ordered In0.5Al0.5GaSe3 (Cm, #8); DFT (LDA); cell volume per atom 23 A^3/atom
Ti2MoNi (P4/mmm, #123); OFR2; DOS within ~0.2 eV of EF 0.905 states/eV per atom; ⟨vF⟩ 3.048 10⁵ m/s
NiAs-type palladium monotelluride, (0001) in-plane biaxial strain of +1%; DFT (LDA) (remark: without LO-TO splitting); highest optical phonon frequency at Γ 200 1/cm
Zn2C (P63/mmc); HSE12+SOC; DOS within ~0.2 eV of EF 0.250 states/eV per atom
Ca2PtIn (P4/mmm, #123); TPSS; cell volume per atom 24 A^3/atom
Tl2NaInF6 (I4/m, #87); DFT-r2SCAN; lowest optical-branch frequency at the BZ center (negative for an imaginary mode) 12.90 1/cm; mean high-frequency relative permittivity 2.853; n∞ (orientational average) 1.689; double refraction (ne − no) 0.002
Rb2Pb2STe2 (C2/m); DFT-PBEsol; reciprocal of the direction-averaged inverse hole effective mass 0.480 m_0; arithmetic mean of the Voigt and Reuss shear moduli 4.82 GPa; isotropic Young's modulus in the Voigt–Reuss–Hill (VRH) scheme 13.13 GPa; ω_max(Γ) of the simulation cell 206.9 1/cm; Poisson's ratio (Voigt–Reuss–Hill average) 0.362; isotropic aggregate VP 2.081 km/s
ZnAs (Pbca), at 8 GPa; DFT-r2SCAN; cell volume per atom 18 A^3/atom; vs measured: ZnAs (Pbca) at ambient pressure: volume 19.49 Å³/atom (300 K, diffraction)
AlBAs2 (Pmn2_1, #31); DFT-HSE06; calculated electronic band gap 1.0 eV
MoNi2Zn (P4/mmm, #123); DFT-r2SCAN; lowest optical-branch frequency at the BZ center (negative for an imaginary mode) 142.2 1/cm
Ag2MgGeTe4 (I-4, #82); DFT-HSE06; calculated electronic band gap 1.2 eV
NbTiMo4 (Cmmm, #65); DFT-r2SCAN; electron-phonon coupling strength λ 0.258; electronic mean free path ℓ at 300 K 13.79 nm
RbKAu2SeS (Amm2), -1% biaxial strain in the (001) plane; SCAN+rVV10; strain energy 0.686 meV per atom; direction-averaged in-plane stress σip (positive for tension) -0.338 GPa
lithium hydrogen selenide (Cc, #9), +0.8% axial strain in the [001] direction; DFT-HSE06; first-shell H bond distance (max.) 1.468 angstrom; average strain perpendicular to the loading direction -0.220 %
FrBe2BO3F2 (R32, #155), (0001) in-plane biaxial strain of +1%; DFT-PBEsol; calculated direct band gap 5.641 eV
CuAsN2 (I-42d); GW (G0W0@HSE06); calculated direct band gap 1.256 eV
ordered SrBr0.75Cl1.25 (Pm, #6), [100]–[010] shear strain: +5.4%; r2SCAN+D3(BJ); mean high-frequency relative permittivity 2.761; n∞ (orientational average) 1.662
ordered TaTiGe0.5Si0.5 (P4mm, #99), keeping the Zr2Ti2GeSi lattice; WC; DOS within ~0.2 eV of EF 0.772 states/eV per atom
GaAl2P3 (C222, #21); DFT-PBEsol (remark: without LO-TO splitting); highest optical phonon frequency at Γ 445 1/cm
NbCo2B4 (Immm, #71); DFT-HSE06; calculated electronic band gap 0.0 eV
Cs2SeF2BrCl3 (Fmm2, #42); rMS-RPBEl; electron band mass 1.57 m_0
tin diselenide (I4/mcm, #140); r2SCAN+rVV10; cell volume per atom 25 A^3/atom; vs measured: SnSe2 (P-3m1): volume 25.73 Å³/atom (diffraction)
KHCl2 (I4/mcm, #140); r2SCAN+D4; cell volume per atom 23 A^3/atom
CsIrTe2 (R-3m, #166), +2.25% axial strain in the [0001] direction; r2SCAN+D3(BJ)-ATM; calculated direct band gap 1.278 eV
Sn3Cu2In (P-6m2, #187); DFT-PBEsol (remark: without LO-TO splitting); highest optical phonon frequency at Γ 180 1/cm
SrSe3 (Pc, #7); DFT-PBEsol; cell volume per atom 27 A^3/atom
In3P2As (P3m1, #156); PBEsol+SOC (remark: doubtful: it includes the strain energy of another functional's geometry); formation energy -0.2 eV/atom
MnP-type PtGe (Pnma), -1.5% biaxial strain in the (100) plane; DFT-PBEsol; lowest optical-branch frequency at the BZ center (negative for an imaginary mode) 50.95 1/cm
Cu2ScInW4O16 (C2, #5); DFT-HSE06; formation energy -2.0 eV/atom
ZrTaMo2 (Fm-3m, #225); revTPSS; DOS within ~0.2 eV of EF 1.157 states/eV per atom; ⟨vF⟩ 5.271 10⁵ m/s
ordered Sc0.5In0.25Al0.25N (R3m, #160); DFT-HSE06; calculated electronic band gap 2.1 eV
Ti2Ge (I4/mcm, #140), keeping the Hf2Ge lattice; DFT-PBEsol (remark: without LO-TO splitting); highest optical phonon frequency at Γ 256 1/cm